Calculated properties

We ran r2SCAN meta-GGA on NaSnSe2 in P-1 (no spin) and found that its V/N is 30 Å³/atom.

When TaNb2VTe8 in C2/m, monoclinic is calculated with r²SCAN+rVV10, the V/N is 27 Å³/atom.

We ran r2SCAN meta-GGA on Ti3C2 MXene in P63/mmc, hexagonal and found that its V/N is 12 Å³/atom.

When ZrCoZn in Cmcm, orthorhombic is calculated with r2SCAN meta-GGA, the V/N is 15 Å³/atom.

When orthorhombic MnNiGe in Pnma, orthorhombic is calculated with r2SCAN meta-GGA, the V/N is 13 Å³/atom.

We ran r²SCAN+rVV10 on CdSe2O5 in C2/c, monoclinic and found that its V/N is 15 Å³/atom. Experimentally, it has a volume of 14.89 Å³/atom (298 K, diffraction).

We ran r2SCAN meta-GGA on ZnTiN2 (zinc titanium nitride) in P3m1, trigonal and found that its V/N is 11 Å³/atom.

When α-yttrium sulfide fluoride in P4/nmm, tetragonal is calculated with r²SCAN+rVV10, the V/N is 16 Å³/atom. Experiment gives YSF (P63/mmc) a volume of 19.75 Å³/atom (diffraction).

We ran r2SCAN meta-GGA on Ti5O in C2/c, monoclinic and found that its V/N is 15 Å³/atom.

When trigonal V6C5 is calculated with r2SCAN meta-GGA, the V/N is 10 Å³/atom. Measurements on it find a volume of 9.79 Å³/atom (diffraction).

When orthorhombic Pt3Si is calculated with r2SCAN meta-GGA, the V/N is 15 Å³/atom.

When YTa2N4 in Pnma, orthorhombic is calculated with r2SCAN meta-GGA, the V/N is 12 Å³/atom.

When CaAgSi2 in P21/m, monoclinic is calculated with r2SCAN meta-GGA, the V/N is 20 Å³/atom.

We ran r2SCAN meta-GGA on Y4Ti3SnO14 in R-3m and found that its V/N is 12 Å³/atom.

When Hf3Ta2Ge3 in P63/mcm, hexagonal is calculated with r²SCAN+rVV10, the V/N is 18 Å³/atom.

When Zn3BeSe4 in P-43m is calculated with r2SCAN meta-GGA, the V/N is 21 Å³/atom.